With PBEsol, we obtain for ordered Ge0.5Sn2.5C [P3m1] a N(E) within ~0.2 eV of EF of 0.364 states/eV per atom. As measured, Al0.75Ga0.25N (alloy, wurtzite, P63mc) has a band gap of 5.25 eV (film, 300 K, deep-UV photoluminescence). With evGW0@r2SCAN, we obtain for GaAl3N4 [P-43m] a computed energy band gap of 5.1 eV. With PBEsol, we obtain for MnCuZn6 [P4/mmm] (-2% biaxial strain in the (001) plane) a N(E) within ~0.2 eV of EF of 0.440 states/eV per atom, a spin polarisation of the electronic states near the Fermi level of -40.82 %, a highest spin magnetic moment among all atomic sites of 2.924 μ_B, a total energy per atom referenced to zero strain of 2.997 meV/atom and an average of the two in-plane principal stresses (tension taken as positive) of -1.797 GPa. Calculations on ScSnTe [P4/nmm] (at 2 GPa) with PBEsol yield a mean atomic volume of 24 A^3/atom. Calculations on Y2In2GaN5 [R-3m] with r2SCAN+rVV10 yield a mh* (harmonic average over directions) of 0.672 m₀. With r2SCAN, we obtain for ZnCd2O3 [Cc] a mass per unit volume of 6.412 g/cm3, an average nearest-neighbor distance ⟨dNN⟩ of 2.043 Å, a lattice parameter a of 5.964 Å, a b-axis lattice constant of 10.46 Å, a c-axis length of 5.914 Å and a β (conventional cell) of 108.3 °. Calculations on Ga5N2As3 [R3m] (at 12 GPa) with MACE-MPA-0 (machine-learned potential) yield a lowest zone-centre optic mode frequency (negative when imaginary) of 31.12 1/cm. With PET-OMat-S (machine-learned potential), we obtain for Hf2V3Ni [R-3m] a formation energy of -0.2 eV per atom. Calculations on MgCdSi2Sb4 [I-4] with mBEEF (remark: doubtful) yield a me* of 0.09 m₀. Calculations on ordered Cs0.5K0.5Br [R-3m] with BLYP+D3 yield a formation energy of -2.5 eV per atom. Experimentally, unstrained Ni2SiO4 (Fd-3m) has a highest zone-centre phonon of 848 cm⁻¹ (Raman). With r2SCAN, we obtain for Ni2SiO4 [Fd-3m] (+3% biaxial strain in the (111) plane, other dimensions held) (remark: without LO-TO splitting) a highest optical phonon frequency at Γ of 781 1/cm. Calculations on Ag2In2S3Se [C2] with PET-MAD-S 1.6 (machine-learned potential) yield a mean atomic volume of 25 A^3/atom. Calculations on CdHg3TeSSe2 [Amm2] with SevenNet-0 (machine-learned potential) yield a formation energy of -0.3 eV per atom. With PET-OMAD-S (machine-learned potential), we obtain for CsGaAsH [P3m1] a lowest zone-centre optic mode frequency (negative when imaginary) of 65.18 1/cm. With HSE06, we obtain for Sr2Ni2Si5Ge [Amm2] (at 2 GPa) a mean atomic volume of 17 A^3/atom. With PBEsol, we obtain for WRhCu4 [F-43m] a polarization-averaged intraband plasma energy of 3.698 eV, a mean ρ0 × λ over crystal directions of 11.25 10⁻¹⁶ Ω m², a Hill-averaged Poisson ratio of 0.315, a longitudinal sound velocity vl (polycrystalline) of 5.457 km/s, a transverse acoustic velocity vT in polycrystalline form of 2.836 km/s and a θD^el of 411.1 K.